Calculated properties

compound; symmetry; case; experimental value; method; remark; result
CsCl-type TiCo; -; shear strain of +4.5% between the [001] and [110] directions; -; LDA; -; net spin moment 0.00 Bohr magnetons per atom
rhombohedral Na1 S2 Sn1; R-3m, No. 166; -; -; OFR2; -; "DOS near EF (about ±0.2 eV) 0.525 states/eV per atom; avg. Fermi velocity vF 3.462 10⁵ m/s"
triclinic Al1 Cd1 In1 Se3 Te1; P1, No. 1; under uniaxial strain of +3.6% in the [100] direction; -; r2SCAN+D3(BJ)-ATM; -; "average ε∞ 6.481; orientationally averaged refractive index in the long-wavelength limit 2.546"
tetragonal Au1 Ga1 Y1 Zn2; I-4m2, No. 119; -; -; PBEsol; -; V/N 18.1 Å3/atom
hexagonal Ac1 Cs1 Te2; P63/mmc, No. 194; -; -; PET-MAD-S 1.6 (machine-learned potential); -; incompressibility 23 GPa
rhombohedral As7 Ga4 In3; R3m, No. 160; -; -; r²SCAN; -; calculated min. direct gap 0.179 eV
MgCdO2; C2/c; -; -; PBEsol+D3(BJ); doubtful; hole effective mass (harmonic mean over directions) 1.630 m_0
orthorhombic Ga3 N1 P2; Imm2, No. 44; (001) plane strained biaxially by +1.6%, remaining dimensions unchanged; -; PBEsol; -; "strain-induced change in total energy 6.014 meV atom⁻¹; mean in-plane stress σ∥ (positive = tensile) 3.549 GPa"
Fe2Ni; Cmmm; -; -; MACE-MPA-0 (machine-learned potential); -; wavenumber of the lowest-lying optical phonon at the Brillouin zone centre (negative if imaginary) 137.9 cm-1
tetragonal Al2 Zn1 Zr1; P4/mmm, No. 123; -; -; PET-OMat-S (machine-learned potential); -; wavenumber of the lowest-lying optical phonon at the Brillouin zone centre (negative if imaginary) 135.2 cm-1
Nb2Fe3Sn2; R3m; on the lattice of Nb2Ru3Sn2; -; PBEsol; -; calculated energy band gap 0.41 eV
trigonal F6 Mg2 Sr1; P-31m, No. 162; -; -; vdW-DF3-opt2; -; calculated energy band gap 6.92 eV
rhombohedral ordered Si0.5Sn0.5; R-3m, No. 166; -; -; WC; -; calculated energy band gap 0.00 eV
tetragonal rutile tin dioxide; -; shear strain of +4.5% between the [100] and [001] directions; -; r²SCAN; -; "strain-induced change in total energy 7.652 meV atom⁻¹; shear stress τ 4.477 GPa"
CoAu2CuSn2; Immm; -; -; PET-OMat-S (machine-learned potential); not the ground state; E_f -0.03 eV per atom
monoclinic Ag3 Ba2 Cu1 O4; C2/m, No. 12; -; -; r²SCAN; -; calculated energy band gap 1.98 eV
monoclinic Ga2 O7 Si2; C2/m, No. 12; -; -; PBEsol; -; V/N 10.4 Å3/atom
monoclinic Cs2 Mo1 O2 S2; C2/c, No. 15; (001)-plane biaxial strain: -1.2%; -; MACE-MPA-0 (machine-learned potential); -; "strain-induced change in total energy 0.638 meV atom⁻¹; mean in-plane stress σ∥ (positive = tensile) -0.296 GPa"
TiPtAuLi; I-4m2; -; -; r²SCAN; -; "basal-plane ρλ 8.382 10⁻¹⁶ Ω m²; ρλ figure of merit for c-axis transport 8.359 10⁻¹⁶ Ω m²"
tetragonal Bi2 Se2 Te1; I4/mmm, No. 139; -; Bi2 Se2 Te1 (R-3m): formation enthalpy -128 kJ/mol; HSE06; -; E_f -0.04 eV per atom
orthorhombic B2 Rh1; Pmmn, No. 59; -; -; LDA; -; DOS near EF (about ±0.2 eV) 0.458 states/eV per atom
LiNbO3-type magnesium titanate; R3c, No. 161; under uniaxial strain of +2% in the [11-20] direction; -; LDA; -; "strain-induced change in total energy 3.270 meV atom⁻¹; uniaxial stress (tension positive) 5.301 GPa"
orthorhombic Ag2 Al1; Cmcm, No. 63; -; -; optB88-vdW; -; DOS near EF (about ±0.2 eV) 0.278 states/eV per atom
monoclinic In1 N5 Sc2 Y2; C2/m, No. 12; -; -; HISS; -; electron band mass 0.37 m_0
trigonal Hf1 Ir2 Sc2; P-3m1, No. 164; under uniaxial strain of +1.5% in the [11-20] direction; -; r²SCAN; -; average strain perpendicular to the loading direction -0.531 %
tetragonal zirconium monotelluride; P4/nmm, No. 129; (001)-plane biaxial strain: +1.2%; -; LDA; -; "strain-induced change in total energy 3.969 meV atom⁻¹; mean in-plane stress σ∥ (positive = tensile) 2.323 GPa"
thortveitite (Sc2Si2O7); C2/m; +1% uniaxial strain along [001]; -; r2SCAN+D3(BJ)-ATM; -; "strain-induced change in total energy 0.634 meV atom⁻¹; uniaxial stress (tension positive) 1.790 GPa"
cubic O8 Si1 Sn6; F-43m, No. 216; at a pressure of 5 GPa; O8 Si1 Sn6 (P63mc) at ambient pressure: volume 18.77 Å³/atom (diffraction); MS0; -; V/N 16.6 Å3/atom
1T-tantalum disulfide; P-3m1, No. 164; under uniaxial strain of +2.4% in the [11-20] direction; unstrained TaS2 (2H, P63/mmc): highest zone-centre phonon 404 cm⁻¹ (single crystal, 300 K, Raman spectroscopy); optB88-vdW; without LO-TO splitting; highest Γ-point phonon frequency 363 cm-1
monoclinic Se6 Sn3 Ta1 Te2; P2/m, No. 10; -; -; r2SCAN+rVV10; -; wavenumber of the lowest-lying optical phonon at the Brillouin zone centre (negative if imaginary) -109.3 cm-1
trigonal Al2 B1 P3; P3m1, No. 156; under uniaxial strain of +1% in the [0001] direction; -; WC; -; calculated min. direct gap 1.218 eV
orthorhombic Co4 Hf1 Nb1 Si4; Cmmm, No. 65; -; -; PBEsol; -; wavenumber of the lowest-lying optical phonon at the Brillouin zone centre (negative if imaginary) 115.5 cm-1